Simulation summary

Ag2 Cl4 Cs1 Tl1 (P2/m) | r²SCAN | volume 28 Å³ per atom
Al6 Cu1 Ir2 (P-3m1) | HSE06 | volume 17 Å³ per atom
Ga1 Nb1 O4 (F-43m) | PBEsol | volume 25 Å³ per atom [expt.: Ga1 Nb1 O4 (C2): volume = 12.59 Å³/atom (diffraction)]
B2 Ba1 Ge1 O6 (R-3), uniaxially strained by +0.75% along [0001] | MACE-MPA-0 (machine-learned potential) | volume 12 Å³ per atom
Al1 C3 Ga2 Zr6 (C2/m) | optB88-vdW | volume 17 Å³ per atom
TlVF6 (R-3m) | PET-MAD-S 1.6 (machine-learned potential) | volume 15 Å³ per atom
C3 Ge1 Si4 (Pmm2), pressure: 3 GPa | HSE06 | volume 12 Å³ per atom
Cu2 S3 Si1 (Cmc2_1), uniaxially strained by +2% along [100] | PBEsol | volume 17 Å³ per atom
Ti3W2 (R-3m) | r²SCAN | volume 16 Å³ per atom
Se4 Sn3 Te2 (P3m1) | HSE06+D3(BJ) | volume 26 Å³ per atom
Mo1 Pt1 Zn1 (P4mm) | AM05 | volume 14 Å³ per atom
Ag1 Ba1 Hf1 Na1 Se4 (I-4) | r²SCAN | volume 29 Å³ per atom
As1 Ga4 N1 P2 (I-42m) | LDA | volume 18 Å³ per atom
Sn4SiGe3 (P3m1) | r²SCAN+D3(BJ) | volume 28 Å³ per atom
In1 S4 Sb1 (P2/m), uniaxially strained by -1.5% along [010] | MACE-MPA-0+D3(BJ) (machine-learned potential) (remark: doubtful: it relaxed to a cell whose proportions differ from the given one's by over 8%) | volume 22 Å³ per atom
Heusler ZrNi2In | LDA | volume 15 Å³ per atom